Calculated properties

Measurements on GaInO3 (C2/m) find a band gap of 3.3 eV (β-Ga2O3 type, approximate). We ran PBE0@PBE on GaInO3 (space group C2/m) and found that its theoretical band gap is 3.75 eV. When indium aluminum oxide (InAlO3) (space group R3m, rhombohedral) (+0.8% [0001] uniaxial strain) is calculated with DFT-PBEsol, the theoretical band gap is 1.94 eV. When Ga4NPAs2 (space group R3m, rhombohedral) is calculated with DFT (r2SCAN), the DOS near EF (about ±0.2 eV) is 0.054 states/eV per atom. We ran DFT (LDA) on gallium carbide (Ga4C) (space group P-43m, cubic) (at p = 8 GPa) and found that its theoretical band gap is 0.00 eV. We ran MACE-MPA-0 (machine-learned potential) on Ge3SiC2 (space group P3m1) (at 0.5 GPa) (remark: doubtful: it relaxed to a cell whose proportions differ from the given one's by over 8%) and found that its atomic volume is 15.0 Å³/atom. When titanium carbide (Ti8C5) (space group R-3m, rhombohedral) (under biaxial strain of -0.75% in the (0001) plane) is calculated with DFT-PBE, the atomic volume is 12.3 Å³/atom. Experimentally, unstrained Sr2PbO4 (Pbam) has a volume of 15.47 Å³/atom (diffraction). We ran PET-OMat-S (machine-learned potential) on Sr2PbO4 (space group Pbam) (+0.75% uniaxial strain along [100]) and found that its atomic volume is 16.3 Å³/atom. We ran rigid-ion Morse (force field) on ordered Ge0.25Si0.75O2 (space group C2/m, monoclinic) and found that its lowest optical phonon frequency at Γ (imaginary shown as negative) is 188.7 cm⁻¹. Measurements on unstrained Ba2ZrO4 (I4/mmm) find a volume of 17.16 Å³/atom (diffraction). We ran PET-OMAD-S+D3(BJ) (machine-learned potential) on Ruddlesden-Popper Ba2ZrO4 (+1.5% [110] uniaxial strain) and found that its atomic volume is 16.4 Å³/atom. We ran hybrid DFT (HSE06) on a two-dimensional crystal of Bi2Sb4Se3Te6 (isotropic in-plane strain of +1%) and found that its CBM depth below vacuum is 4.53 eV. We ran DFT-PBEsol on β-NaS (space group P63/mmc) (+1% biaxial strain in the (0001) plane) and found that its ΔE vs. the undeformed cell is 0.981 meV atom⁻¹ and its half-trace of the in-plane stress tensor (compression negative) is 0.724 GPa. We ran DFT-PBEsol on Pd2Au intermetallic (space group Cmcm, orthorhombic) and found that its atomic volume is 15.3 Å³/atom. We ran rev-vdW-DF2 on hafnium titanium niobium nitride (HfTiNbN3) (space group I4mm, tetragonal) (+1% [110] uniaxial strain) and found that its atomic volume is 10.8 Å³/atom. When W2MoSi6 (space group C222) is calculated with PET-OMAD-S (machine-learned potential), the atomic volume is 13.3 Å³/atom. We ran DFT-PBE on Pt2Cu3 intermetallic (space group R-3m, rhombohedral) (under biaxial strain of +2% in the (11-20) plane) (remark: doubtful) and found that its strain perpendicular to the (11-20) plane is -1.329 %. We ran LDA+U on sodium iron oxide (Na3FeO4) (space group Pmn21, orthorhombic) and found that its largest local spin magnetic moment μ_spin is 2.467 μ_B. Experimentally, SrSe (Fm-3m) has a zone-centre TO phonon of 141 cm⁻¹. When rocksalt SrSe is calculated with DFT-PBE (remark: without LO-TO splitting), the highest-frequency Γ mode without LO–TO splitting is 128 cm⁻¹. We ran PBE+D3(BJ) on B2 MgAg (space group Pm-3m) and found that its DOS near EF (about ±0.2 eV) is 0.277 states/eV per atom, its Fermi velocity averaged over the Fermi surface is 12.77 10⁵ m/s, its unscreened plasma energy averaged over polarisation directions is 8.572 eV and its ⟨ρλ⟩ (orientational average) is 9.024 10⁻¹⁶ Ω m². We ran SCAN on PdPtGeSi (space group Pm) (+1.5% biaxial strain in the (001) plane) and found that its DOS near EF (about ±0.2 eV) is 0.232 states/eV per atom. We ran DFT-PBEsol on Fe3Co6InAl2 intermetallic (space group Immm, orthorhombic) (under biaxial strain of -1.2% in the (001) plane) and found that its DOS near EF (about ±0.4 eV) is 0.509 states/eV per atom, its spin polarization around the Fermi energy is -13.59 %, its largest local spin magnetic moment μ_spin is 2.730 μ_B and its half-trace of the in-plane stress tensor (compression negative) is -5.129 GPa. When ordered In0.25Ga0.5Al0.25Sb (space group Pmm2, orthorhombic) (under biaxial strain of -0.75% in the (100) plane) is calculated with DFT-PBEsol, the theoretical band gap is 0.17 eV. When PbZnSSe (space group P4/mmm, tetragonal) is calculated with DFT-PBEsol (remark: without LO-TO splitting), the highest-frequency Γ mode without LO–TO splitting is 184 cm⁻¹. We ran DFT-PBE on Nb2CS MAX phase (remark: doubtful: it includes the strain energy of another functional's geometry) and found that its formation energy from the elements is -0.85 eV atom⁻¹. We ran DFT-PBEsol on strontium molybdenum iron oxide (Sr4MoFe3O12) (space group P4/mmm, tetragonal) (-1.5% [100] uniaxial strain) and found that its magnetic moment is 0.50 μB/atom.